First-principles data

spinel ZnGa2O4 (Fd-3m) was studied in GGA-PBEsol, where its modulus of rigidity (Hill average) equals 81.96 GPa, its modulus of elasticity (Hill average) equals 214.6 GPa, its C11 equals 256.9 GPa, its C12 equals 152.1 GPa and its C44 equals 110.6 GPa. Experimentally, it has a Young's modulus of 227 GPa (polycrystal).

ordered Sc0.5In0.5N (C2/m, #12) was studied in GGA-PBE (remark: doubtful), where its hole effective mass m_h* harmonically averaged over directions equals 0.604 m_e.

WMoS2Se2 (P3m1) was studied in GGA-PBE, where its hole effective mass m_h* harmonically averaged over directions equals 0.806 m_e.

Within GGA-PBEsol, TaNb2CN2 (Immm, #71) is found to have an average DOS within approximately ±0.2 eV of the Fermi level of 0.425 states/eV per atom.

Within GGA-PBE, cubic barium titanate (Pm-3m, #221) (+1% biaxial strain parallel to (001)) is found to have a calculated lowest direct band-gap energy E_dir of 1.818 eV. Experimentally, unstrained BaTiO3 (Pm-3m) has a band gap of 3.41 eV (thermal gap from high-temperature equilibrium conductivity (above 600 C), conductivity minimum vs PO2).

HfTiPtSe6 (P3m1) (+3% biaxial strain in the (0001) plane) was studied in PBE+D3(BJ), where its volume equals 22.7 Å³/atom.

Within GGA-PBE, NbMoRu3Co3 (Pm) is found to have a D_calc of 10.53 g/cc, a mean nearest-neighbour distance of 2.586 Å, a lattice parameter a of 5.334 Å, a b-axis length of 4.267 Å, a c-axis length of 5.335 Å and a conventional unit-cell parameter β of 119.7 deg.

Within GGA-PBEsol, cubic perovskite potassium magnesium hydride (+1.5% biaxial strain parallel to (001)) is found to have a volume of 12.8 Å³/atom. Measurements on unstrained KMgH3 (Pm-3m) find a volume of 13.04 Å³/atom (diffraction).

ordered Hg0.8Cd0.2Se0.2Te0.8 (R3m, #160) was studied in PET-OMAD-S (machine-learned potential), where its formation energy equals -0.19 eV atom⁻¹.

ZnSb4 (P21/c) was studied in GGA-PBE, where its mean distance d_avg of the 6 nearest atoms from the Zn site equals 2.986 Å.

CdMg4O5 (I-4m2) (-2.4% biaxial strain in the (001) plane, other dimensions held) was studied in GGA-PBEsol, where its lowest Γ-point phonon frequency excluding acoustic modes (imaginary reported as negative) equals 68.80 cm-1, its average ε_∞ equals 3.507 and its long-wavelength index of refraction (isotropic average) equals 1.873.

Pt2AuAg (P2/m) was studied in revPBE, where its volume equals 16.9 Å³/atom.

ZrTaCN (P4/mmm, #123) (uniaxial [001] strain of +1.6%) was studied in r²SCAN, where its average transverse strain equals -0.222 %.

TiRhAl2 (I4/mmm, #139) was studied in GGA-PBEsol, where its magnetic moment equals 0.32 Bohr magnetons per atom.

HfNi6Ge3Si3 (P-6m2, #187) (-1.5% biaxial strain parallel to (0001)) was studied in PET-MAD-S 1.6 (machine-learned potential), where its volume equals 12.3 Å³/atom.

Within LDA, La2TiFeO6 (P4/mmm, #123) (remark: doubtful) is found to have a magnetic moment of 0.08 Bohr magnetons per atom.

brunogeierite (GeFe2O4) (at 3 GPa) was studied in revPBE, where its calculated bandgap energy equals 0.00 eV. In experiments on GeFe2O4 (spinel, Fd-3m) at ambient pressure, the optical gap is 2.3 eV (single crystal, approximate, optical absorption edge).

Within GGA-PBE, cubic Sb2Pb2O7 (remark: doubtful: the cells may differ in a second way, such as a distortion that only some of them made, so their differences needn't come from the stated change) is found to have an average DOS within approximately ±0.4 eV of the Fermi level of 0.255 states/eV per atom.

Within GGA-PBE, WSnO4 (P4/mmm, #123) (-1.2% biaxial strain parallel to (110)) (remark: doubtful) is found to have a strain energy E_s of 5.525 meV per atom.

Within GGA-PBE, SmVP4 (Pbam) is found to have a volume of 17.7 Å³/atom.

Within vdW-DF-cx, MnNiP2S6 (C2, #5) is found to have a largest local spin magnetic moment μ_spin of 4.085 Bohr magnetons.

Within r²SCAN, SnPb3Se2Te2 (C2/m, #12) is found to have a volume of 31.5 Å³/atom.

Within GGA-PBEsol, sodium metasilicate (Na2SiO3) (Cmc21, #36) (+1% biaxial strain parallel to (010)) is found to have a static dielectric constant κ of 5.7.

orthorhombic barium bromide (Pnma, #62) was studied in GGA-PBEsol, where its static dielectric constant κ equals 10.9.

Within PBE+D3(BJ), KLaSn2O6 (P4/mmm, #123) is found to have a calculated lowest direct band-gap energy E_dir of 2.441 eV.

NiBN2 (P-3m1, #164) (at 8 GPa) was studied in rev-vdW-DF2, where its lattice parameter a equals 2.547 Å, its c-axis length equals 12.30 Å, its D_calc equals 4.689 g/cc, its mean nearest-neighbour distance equals 1.630 Å and its mean distance d_avg of the 3 nearest atoms from the Ni site equals 1.790 Å.

Within SCAN, PdNi3Ge4 (Pm, #6) (uniaxial [100] strain of -2.4%) is found to have an average DOS within approximately ±0.2 eV of the Fermi level of 0.318 states/eV per atom.

Within GGA-PBE, AlCu (Pmmn, #59) (+3.6% biaxial strain parallel to (010)) (remark: without LO-TO splitting) is found to have a highest-frequency Γ mode without LO–TO splitting of 316 cm-1.

Within PBE0, w-boron nitride is found to have a calculated bandgap energy of 7.29 eV. As measured, BN (phase not stated) has a band gap of 6.4 eV (300 K, indirect).

Within GGA-PBE, CrGa4 (C2/m, #12) is found to have a minimum distance from Cr to its nearest neighbors of 2.778 Å and a distance from Cr to its farthest first-shell neighbor of 2.976 Å.

Within GGA-PBEsol, Cs4CdAsP (R3m, #160) is found to have an electron effective mass m* of 0.28 m_e.

GeSi5 (C2/m, #12) (uniaxial [010] strain of +1%) was studied in HSE, where its calculated lowest direct band-gap energy E_dir equals 1.297 eV.